Crystal; Symmetry; Case; Theory; Compression modulus [GPa]; lab value
cerium hexaboride (CeB6); No. 221; no spin; DFT-PBE; 175; CeB6 (Pm-3m): bulk modulus 168 GPa (200 K, from elastic constants)
YTiBSe; No. 186; -; DFT-PBE; 103; -
Ir2Si; No. 62; -; DFT (r2SCAN); 303; -
cinnabar mercuric telluride; -; -; r2SCAN+rVV10; 27; HgTe (F-43m): bulk modulus 42.3 GPa